{"formula": "TaGe", "sg": "F-43m", "case": "at 4 GPa", "xc": "SCAN", "DOS within ~0.2 eV of EF [states/eV per atom]": 0.679, "avg. Fermi velocity vF [10⁵ m/s]": 4.417}
{"formula": "ordered NbS₀.₅Se₁.₅", "case": "two-dimensional (2D) nanosheet", "xc": "DFT (PBEsol)", "DOS within ~0.2 eV of EF [states/eV per atom]": 0.803}
{"formula": "RuPdGe", "sg": "P4/nmm, no. 129", "xc": "DFT (PBE)", "DOS within ~0.2 eV of EF [states/eV per atom]": 1.186, "near-EF spin polarization [%]": -3.55, "highest spin moment of any atom [μ_B]": 0.470}
{"formula": "LaGaAs", "sg": "I-4m2, no. 119", "case": "ε_biax = -3% in the (100) plane", "xc": "DFT (PBEsol)", "DOS within ~0.2 eV of EF [states/eV per atom]": 0.343, "mean in-plane normal stress in the tension-positive convention [GPa]": -2.981}
{"formula": "Pt₇Cu₃", "sg": "C2, no. 5", "xc": "r2SCAN meta-GGA", "DOS within ~0.2 eV of EF [states/eV per atom]": 1.125}
{"formula": "CoPdPt₂Ge₂Si₂", "sg": "I4mm, no. 107", "case": "ε_biax = +1.5% in the (001) plane", "xc": "PW91", "DOS within ~0.2 eV of EF [states/eV per atom]": 0.220}
{"formula": "TaN", "sg": "P6₃mc, no. 186", "xc": "DFT (PBEsol)", "DOS within ~0.2 eV of EF [states/eV per atom]": 0.215}
{"formula": "LiYAgP₂", "sg": "Pmmm, no. 47", "case": "-2% axial strain in the [010] direction", "xc": "r2SCAN meta-GGA", "DOS within ~0.2 eV of EF [states/eV per atom]": 0.378}
{"formula": "L10 CuNi", "case": "+2% axial strain in the [100] direction", "xc": "DFT (PBEsol)", "remark": "doubtful", "DOS within ~0.2 eV of EF [states/eV per atom]": 1.176}
{"formula": "CaCu5-type SrCu₅", "case": "ε_biax = +3% in the (0001) plane", "xc": "AM05", "DOS within ~0.2 eV of EF [states/eV per atom]": 0.448, "energy relative to the unstrained structure [meV atom⁻¹]": 10.51, "mean in-plane normal stress in the tension-positive convention [GPa]": 3.436}
{"formula": "hcp Zn", "xc": "r2SCAN meta-GGA", "DOS within ~0.2 eV of EF [states/eV per atom]": 0.169, "avg. Fermi velocity vF [10⁵ m/s]": 15.00}
{"formula": "FeTi₂S₂Se₂", "sg": "C2/m, no. 12", "xc": "DFT (PBEsol)", "DOS within ~0.2 eV of EF [states/eV per atom]": 0.557}
{"formula": "fcc Cu", "case": "at a pressure of 9 GPa", "xc": "DFT (PBEsol)", "DOS within ~0.2 eV of EF [states/eV per atom]": 0.289, "avg. Fermi velocity vF [10⁵ m/s]": 11.02, "ΔH relative to the hexagonal close-packed structure [meV atom⁻¹]": -11.35}
{"formula": "alpha-Ta", "xc": "vdW-DF-cx", "DOS within ~0.2 eV of EF [states/eV per atom]": 1.316, "avg. Fermi velocity vF [10⁵ m/s]": 6.104, "Hill-averaged shear modulus GH [GPa]": 71.76, "E_VRH [GPa]": 193.2, "elastic constant C11 [GPa]": 289.1, "elastic constant C12 [GPa]": 170.1, "measured": "shear modulus 68.9 GPa, Young's modulus 186 GPa (bulk), C11 260.9 GPa (single crystal, 300 K), C12 154.46 GPa (cubic, single crystal, 298 K)"}
{"formula": "ReVS₂Se₂", "sg": "P3m1, no. 156", "xc": "r2SCAN+rVV10", "DOS within ~0.2 eV of EF [states/eV per atom]": 0.850}
{"formula": "TaWSi2", "sg": "R-3m", "xc": "r2SCAN meta-GGA", "DOS within ~0.2 eV of EF [states/eV per atom]": 0.691, "avg. Fermi velocity vF [10⁵ m/s]": 4.894}
{"formula": "La₂MnTiO₆", "sg": "Fm-3m, no. 225", "xc": "DFT (PBEsol)", "DOS within ~0.2 eV of EF [states/eV per atom]": 0.294, "near-EF spin polarization [%]": -95.84, "highest spin moment of any atom [μ_B]": 1.161}
{"formula": "Ga2Al2N3As", "sg": "P3m1", "xc": "SCAN", "DOS within ~0.2 eV of EF [states/eV per atom]": 0.153}
{"formula": "TiNiSi", "sg": "P-62m", "xc": "DFT (PBEsol)", "remark": "doubtful", "DOS within ~0.2 eV of EF [states/eV per atom]": 0.416}
{"formula": "AlBNSb", "sg": "P3m1, no. 156", "xc": "r2SCAN+rVV10", "DOS within ~0.2 eV of EF [states/eV per atom]": 0.241}
{"formula": "CrFeNi₂", "sg": "P4mm, no. 99", "xc": "DFT (PBEsol)", "DOS within ~0.2 eV of EF [states/eV per atom]": 1.071, "avg. Fermi velocity vF [10⁵ m/s]": 2.794, "near-EF spin polarization [%]": -5.61, "highest spin moment of any atom [μ_B]": 1.970}
{"formula": "LuBiTi₂O₆", "sg": "P4/mmm, no. 123", "xc": "DFT (PBEsol)", "DOS within ~0.2 eV of EF [states/eV per atom]": 0.588}
{"formula": "TaNbCN", "sg": "Pmm2, no. 25", "xc": "DFT (PBE)", "DOS within ~0.2 eV of EF [states/eV per atom]": 0.529}
{"formula": "FeCoNi", "sg": "I4mm, no. 107", "case": "ε_biax = -2% in the (100) plane", "xc": "DFT-LDA", "DOS within ~0.2 eV of EF [states/eV per atom]": 1.216, "avg. Fermi velocity vF [10⁵ m/s]": 2.544, "near-EF spin polarization [%]": -57.74, "highest spin moment of any atom [μ_B]": 2.392}